Calculated properties

At the PBEsol level, Ge3SSeTe (space group I4mm) (remark: doubtful: the gap is so narrow that the bands may be inverted) shows an electron effective mass of 0.19 m_0. At the PBE level, TaWCo$_6$ intermetallic (space group P$\bar{6}$m2, no. 187) (uniaxial strain ∥ [11$\bar{2}$0]: +2.4%, transverse dimensions constant) shows a density of states within about 0.2 eV of the Fermi energy of 0.980 states/eV per atom. According to r2SCAN, Sn4Ge9Pb3 (space group P3m1) has a volume of 29.1 A^3/atom. According to PBE, zinc-blende ZnS (space group F$\bar{4}$3m, no. 216) (uniaxially strained by -1% along [110]) (remark: without LO-TO splitting) has a highest-frequency Γ mode without LO–TO splitting of 264 cm⁻¹. When unstrained ZnS (F-43m) is measured, the highest zone-centre phonon is 278 cm⁻¹ (at 16 K, by Raman scattering). At the rev-vdW-DF2 level, silver gallium telluride (AgGaTe$_2$) (space group R3m, no. 160) shows a volume of 25.3 A^3/atom. When AgGaTe2 (I-42d) is measured, the volume is 29.51 Å³/atom (diffraction). At the WC level, Heusler LuCu$_2$In (+2.25% shear deformation between [110] and [001]) shows a theoretical E$_{gap}$ of 0.00 eV. At the PBEsol level, ordered SrHf$_{0.5}$Ti$_{0.5}$O$_3$ (space group Pmm2, no. 25) shows a volume of 12.9 A^3/atom. According to MS2, ThRu2Ga2 (space group I4/mmm) has a ΔE$_f$ of -0.52 eV atom⁻¹. According to PBEsol, Nb3Mo3Al2 (space group Pmm2) has a volume of 15.9 A^3/atom. At the PBE level, ordered Zn$_{0.75}$Hg$_{0.25}$S$_{0.5}$Se$_{0.5}$ (space group Pmm2, no. 25) shows a volume of 23.4 A^3/atom. According to PBEsol, manganese zinc oxide (MnZnO$_2$) (space group Cm, no. 8) has a theoretical E$_{gap}$ of 0.00 eV. At the r2SCAN+rVV10 level, Ge$_2$SeCTe$_5$ (space group P3m1, no. 156) (remark: doubtful: the average over energy may be far from the value at the Fermi level itself, and can even change the other way) shows a density of states within about 0.2 eV of the Fermi energy of 0.177 states/eV per atom.